TlAs (space group No. 63); r2SCAN; formation energy from the elements 0.0 eV/atom
LiMoN2 (space group No. 160); r2SCAN; formation energy from the elements -0.6 eV/atom; vs lab value: LiMoN2 (R3): formation enthalpy -390 kJ/mol, or -1 eV/atom (high-temperature calorimetry)